Calculated properties

BaLaFeSnO6 (Pc), non-spin-polarized | r²SCAN | volume per atom: 12.6 A^3/atom
Ti5Co4Cu (P4/mmm) | EAM (force field) | volume per atom: 14.3 A^3/atom
WN (I41md) | HSE06 | volume per atom: 10.0 A^3/atom; vs experiment: WN (P-6m2): volume = 10.23 Å³/atom (diffraction)
ordered In0.5Ga0.5P0.5Sb0.5 (P3m1) | SevenNet-l3i5 (machine-learned potential) | volume per atom: 28.1 A^3/atom
Mg2LuSbO6 (C2/m) | PBEsol | volume per atom: 11.8 A^3/atom
Co4NiCu3 (R-3m), at 2.5 GPa | PBEsol | volume per atom: 10.7 A^3/atom
BaYCu2Ga2 (P-3m1), uniaxial strain ε = -2.4% along [1-100] | PBEsol | volume per atom: 21.8 A^3/atom
Mo2CrTaN4 (P-3m1) | HSE12s | volume per atom: 9.6 A^3/atom